{"compound": "HfSnS₄", "space_group": "No. 12", "system": "two-dimensional crystal, 1 layer", "method": "MACE-MPA-0 (machine-learned potential)", "remark": "doubtful: it includes the strain energy of another functional's geometry", "formation energy [eV/atom]": -0.9}
{"compound": "Mg₃Ru₂", "space_group": "No. 213", "method": "DFT (PBEsol)", "formation energy [eV/atom]": -0.1}
{"compound": "Mg₂ZnSi₃N₆", "space_group": "No. 157", "method": "DFT (PBE)", "formation energy [eV/atom]": -0.7}
{"compound": "YGaO₃", "space_group": "No. 167", "method": "DFT (PBE)", "formation energy [eV/atom]": -2.6}
{"compound": "MnBi₂Te₄", "space_group": "No. 166", "method": "SevenNet-0+D3(BJ) (machine-learned potential)", "formation energy [eV/atom]": -0.2}
{"compound": "ScSb3Se2Te4", "space_group": "Pm", "method": "DFT-LDA", "remark": "doubtful: it includes the strain energy of another functional's geometry", "formation energy [eV/atom]": -0.5}
{"compound": "Mg₄SnGeO₄Se₄", "space_group": "No. 8", "method": "SevenNet-l3i5 (machine-learned potential)", "formation energy [eV/atom]": -1.4}
{"compound": "Mn₂FeSn", "space_group": "No. 40", "method": "DFT-LDA", "remark": "doubtful: it includes the strain energy of another functional's geometry", "formation energy [eV/atom]": 0.2}
{"compound": "Ge₅SSe₂Te₂", "space_group": "No. 8", "method": "DFT (PBEsol)", "formation energy [eV/atom]": -0.2}
{"compound": "InAl₂Ga₃N₆", "space_group": "No. 8", "method": "PBE+D3(BJ)", "remark": "doubtful: it includes the strain energy of another functional's geometry", "formation energy [eV/atom]": -0.7}
{"compound": "Li₂TaNbO₆", "space_group": "No. 148", "method": "AM05", "remark": "doubtful: it includes the strain energy of another functional's geometry", "formation energy [eV/atom]": -2.7}
{"compound": "NbWGe₂Si₂", "space_group": "No. 12", "method": "r2SCAN meta-GGA", "formation energy [eV/atom]": -0.2}
{"compound": "2H-molybdenum ditelluride", "space_group": "No. 194", "expt.": "MoTe2 (P21/m): formation enthalpy = -84 kJ/mol (powder, 298.15 K, quoted from O'Hare and Hope)", "method": "SCAN", "remark": "doubtful: it includes the strain energy of another functional's geometry", "formation energy [eV/atom]": -0.3}
{"compound": "Cd₂AsCl", "space_group": "No. 156", "method": "DFT (PBE)", "remark": "doubtful: it includes the strain energy of another functional's geometry", "formation energy [eV/atom]": -0.4}
{"compound": "InAlSO₂", "space_group": "No. 1", "method": "MACE-MPA-0 (machine-learned potential)", "formation energy [eV/atom]": -1.8}
{"compound": "K₂As₂SnS₆", "space_group": "No. 147", "method": "MACE-MPA-0 (machine-learned potential)", "formation energy [eV/atom]": -0.6}
{"compound": "MoReS4", "space_group": "Cm", "system": "sheet, 1 layer", "method": "DFT (PBE)", "remark": "doubtful: it includes the strain energy of another functional's geometry", "formation energy [eV/atom]": -0.6}
{"compound": "MnBiInTe₄", "space_group": "No. 160", "system": "two-dimensional crystal, 1 layer", "method": "PBE+D3(BJ)", "formation energy [eV/atom]": -0.1}
{"compound": "CaMg2S3O12", "space_group": "P63/m", "method": "SevenNet-l3i5 (machine-learned potential)", "formation energy [eV/atom]": -2.0}
{"compound": "IrNiGe2", "space_group": "Pmn21", "method": "SevenNet-l3i5 (machine-learned potential)", "formation energy [eV/atom]": -0.4}
{"compound": "In₃AlO₆", "space_group": "No. 146", "method": "TPSS", "remark": "doubtful: it includes the strain energy of another functional's geometry", "formation energy [eV/atom]": -1.9}
{"compound": "ZnCdAl₄O₈", "space_group": "No. 216", "method": "DFT (PBEsol)", "formation energy [eV/atom]": -2.6}
{"compound": "Sc₂Zn₂AlInO₈", "space_group": "No. 8", "method": "SevenNet-l3i5 (machine-learned potential)", "formation energy [eV/atom]": -2.3}
{"compound": "CsKAgBiBr₆", "space_group": "No. 216", "method": "WC", "remark": "doubtful: it includes the strain energy of another functional's geometry", "formation energy [eV/atom]": -1.2}
{"compound": "ZrTiN2", "space_group": "R-3m", "method": "DFT-LDA", "remark": "doubtful: it includes the strain energy of another functional's geometry", "formation energy [eV/atom]": -2.4}
{"compound": "In₂Ga₂SSe₃", "space_group": "No. 8", "system": "two-dimensional crystal, 1 layer", "method": "r2SCAN+D3(BJ)", "formation energy [eV/atom]": -0.6}
{"compound": "FeCoPtNi", "space_group": "No. 47", "method": "PET-OMat-S (machine-learned potential)", "formation energy [eV/atom]": -0.2}
{"compound": "tetragonal LaC2", "space_group": "I4/mmm", "expt.": "formation enthalpy = -17 kcal/mol (298 K)", "method": "r2SCAN meta-GGA", "remark": "doubtful: it includes the strain energy of another functional's geometry", "formation energy [eV/atom]": -0.4}
{"compound": "HfZrTiN3", "space_group": "Imm2", "method": "DFT (PBE)", "formation energy [eV/atom]": -1.7}
{"compound": "CaCo₂S₄", "space_group": "No. 227", "method": "DFT (PBEsol)", "formation energy [eV/atom]": -0.8}
{"compound": "LaAuO2", "space_group": "R-3m", "method": "DFT (PBE)", "formation energy [eV/atom]": -2.2}
{"compound": "BaHCl", "space_group": "P4/nmm", "method": "MACE-MPA-0 (machine-learned potential)", "formation energy [eV/atom]": -1.7}